DFT results

formula & space group & case & measured & functional & result \\
\hline
wurtzite CdSe & - & - & thermal conductivity 9 W/(m K) (295 K), thermal conductivity 6.2 W/(m K) (hexagonal, point group 6mm, single crystal, in the basal plane, 293 K), thermal conductivity 6.9 W/(m K) (hexagonal, point group 6mm, single crystal, along c, 293 K) & PET-OMAD-S (machine-learned potential) & mean lattice thermal conductivity at 300 K 7.677 W/(m K); lattice thermal conductivity across the c axis at 300 K 7.182 W/(m K); lattice thermal conductivity along the c axis at 300 K 8.666 W/(m K); mean lattice thermal conductivity at 300 K with a single isotope of each element 7.883 W/(m K) \\
MgZn2O3 & P3m1 & +1.5% uniaxial strain along [0001] & - & DFT-PBEsol & lattice constant a 3.213 Å; lattice constant c 7.975 Å; density 4.729 g/cm³; mean distance to the nearest neighbour 1.973 Å; shortest distance from Mg to its first shell of neighbours 1.964 Å; longest distance from Mg to its first shell of neighbours 1.986 Å \\
SiSn & P-6m2 & -0.8% biaxial strain in the (0001) plane & - & DFT-r2SCAN & computed band gap 0.36 eV \\
L12 TaRh3 & - & - & a = 3.86 Å & DFT-PBEsol & lattice constant a 3.846 Å; density 14.29 g/cm³; mean distance to the nearest neighbour 2.720 Å; mean distance from Ta to its 12 nearest neighbours 2.720 Å \\